Computed values

| crystal | symmetry | case | functional | mean atomic volume [Å^3/atom] | measured |
|---|---|---|---|---|---|
| K4Nb4V2O17 | P3m1 | - | DFT (r2SCAN) | 15 | - |
| BiOF | P6_3mc | - | DFT (r2SCAN) | 14 | BiOF (P4/nmm): volume = 14.57 Å³/atom (diffraction) |
| cubic Laves phase EuIr2 | - | - | DFT (PBE) | 19 | - |
| Na2Bi2Sc3F17 | P-1 | - | r2SCAN+rVV10 | 15 | - |
| TmWO4Cl | P-1 | - | hybrid DFT (HSE06) | 17 | - |
| FeS | Imm2 | - | r2SCAN+rVV10 | 15 | FeS (P-62c): volume = 15.08 Å³/atom (294 K, diffraction) |
| K2Cd(N3)4 | I-4 | - | DFT (r2SCAN) | 18 | - |
| BeInAlTe4 | I-4 | - | DFT (r2SCAN) | 31 | - |
| SrZnTl | P6_3/mmc | - | DFT (r2SCAN) | 28 | - |
| AlB2-type YbSi2 | - | - | DFT (r2SCAN) | 18 | - |
| Sr2CrOsO6 | R32 | - | r2SCAN+U | 12 | - |
| Cu3FeF6 | P-31m | - | DFT (r2SCAN) | 13 | - |
| ZrMnSb | F-43m | - | DFT (PBE) | 21 | - |
| Si | P41212 | - | DFT (r2SCAN) | 21 | Si (Fd-3m): volume = 20.02 Å³/atom (300 K, diffraction) |
| Zr2Ti3Si4 | P2_1/c | - | DFT (r2SCAN) | 16 | - |
| La2Ni5C3 | P4/mbm | - | DFT (PBE) | 14 | volume = 13.98 Å³/atom (diffraction) |
| Lu2SbSe3I3 | Cm | - | rev-vdW-DF2 | 34 | - |
| LaRh3 | Pm-3m | - | DFT (PBE) | 18 | LaRh3 (R-3m): volume = 18.06 Å³/atom (diffraction) |
| Tl10SeI8 | P31m | - | DFT (PBE) | 45 | - |
| LuIrSe3 | Pnma | - | DFT (r2SCAN) | 21 | - |
| K2LaNbO5 | P4/nmm | - | DFT (r2SCAN) | 17 | - |
| NaZn4As3 | R-3m | - | r2SCAN+rVV10 | 20 | volume = 20.61 Å³/atom (200 K, diffraction) |
| Ta2Ir3Cu5 | P4/mmm | no spin | DFT (PBE) | 14 | - |
| BaMgTe2 | I-42d | - | HSEsol | 36 | - |
| TcI3 | Pmmn | - | DFT (r2SCAN) | 37 | - |
| Rb3CuAu2S3 | P2_1/m | - | r2SCAN+rVV10 | 31 | - |
| stibioclaudetite (SbAsO3) | P21/c | - | r2SCAN+rVV10 | 16 | volume = 16.22 Å³/atom (diffraction) |
| CaBi2O4Br | P4/mmm | - | DFT (r2SCAN) | 18 | - |
| VIrP | Pnma | - | DFT (r2SCAN) | 14 | - |
| MgFe2Cr3O8 | R-3m | - | PBE+U | 11 | - |
| FeSbO4 | P2/c | - | r2SCAN+U | 11 | - |
| CrTiO3 | Cc | - | r2SCAN+U+rVV10 | 10 | - |